DFT results

At the DFT (PBEsol) level, Cs4TlBr5 (I4) ((001) biaxial strain, ε = +1%) (remark: without LO-TO splitting) shows a highest phonon wavenumber at q = 0 (without LO–TO splitting) of 82 cm^-1.
Measurements on S (Fddd) find a highest zone-centre phonon of 477 cm⁻¹ (the highest of the modes with A_g symmetry, below 20 K, by vibrational spectroscopy). According to r2SCAN+D3(BJ), S (Cmme) (remark: without LO-TO splitting) has a highest phonon wavenumber at q = 0 (without LO–TO splitting) of 749 cm^-1.
According to hybrid DFT (HSE06), InSbV2O8 (P2) (remark: without LO-TO splitting) has a highest phonon wavenumber at q = 0 (without LO–TO splitting) of 964 cm^-1.
At the DFT (PBEsol) level, Pb5S2Se2Te (R3m) (remark: without LO-TO splitting) shows a highest phonon wavenumber at q = 0 (without LO–TO splitting) of 218 cm^-1.
At the DFT (r2SCAN) level, Pb2SnF8 (C2/m) (remark: without LO-TO splitting) shows a highest phonon wavenumber at q = 0 (without LO–TO splitting) of 585 cm^-1.
According to DFT (r2SCAN), SnPbGe2 (Pmc2_1) ((001) biaxial strain, ε = +0.8%) (remark: without LO-TO splitting) has a highest phonon wavenumber at q = 0 (without LO–TO splitting) of 222 cm^-1.
According to DFT (PBEsol), Tl2HgSiSe4 (I-42m) ((100) biaxial strain, ε = +1.5%) (remark: without LO-TO splitting) has a highest phonon wavenumber at q = 0 (without LO–TO splitting) of 385 cm^-1.
According to DFT (r2SCAN), digallium pentatelluride (Ga2Te5) (I4/m) (uniaxial [001] strain of +2.4%) (remark: without LO-TO splitting) has a highest phonon wavenumber at q = 0 (without LO–TO splitting) of 228 cm^-1.